Calculated properties

Q: What does evGW0@PBEsol give for Cs2MgC2O6 [R-3m]?
A: The computed smallest direct gap is 5.689 eV.

Task: estimate the TPSSh result for AgAlSeTe [I2_12_12_1].
Answer: computed smallest direct gap 1.903 eV

Q: What does GGA-PBEsol give for Sr2ZrTiO6 [Pm]?
A: The computed smallest direct gap is 4.045 eV.

Task: estimate the r2SCANh result for Ca4S5Se3Zn4 [P3m1].
Answer: computed smallest direct gap 2.429 eV

Q: What does vdW-DF3-opt2 give for Ge3S5Se [Cm] (remark: doubtful: the gap is so narrow that the bands may be crossed or inverted)?
A: The computed smallest direct gap is 0.179 eV.

Q: What does HISS give for PtSn2S5Se [P3m1]?
A: The computed smallest direct gap is 2.024 eV.

Q: What does r²SCAN give for GePbSeTe [R3m] (lattice fixed to that of PbSnSeTe)?
A: The computed smallest direct gap is 1.097 eV.

Q: What does GGA-PBEsol give for Hg2MgTe4Zn [Pmm2]?
A: The computed smallest direct gap is 0.328 eV.

Q: What does r²SCAN give for AlAs3Ga3P [Amm2] (+0.75% (001) biaxial strain)?
A: The computed smallest direct gap is 1.309 eV.

Task: estimate the HSE06 result for AlBN2 [R3m] (+1.5% uniaxial strain along [0001], other dimensions held).
Answer: computed smallest direct gap 5.144 eV

Q: What does r2SCAN+D3(BJ)+SOC give for BaO7Te2Zn [Ama2]?
A: The computed smallest direct gap is 2.477 eV.

Experimentally, unstrained O4TiZr (alloy, Pbcn) has a band gap of 3.65 eV (diffuse reflectance at room temperature).
Q: What does HSE06 give for O4TiZr [C2] (-1.5% (001) biaxial strain)?
A: The computed smallest direct gap is 4.379 eV.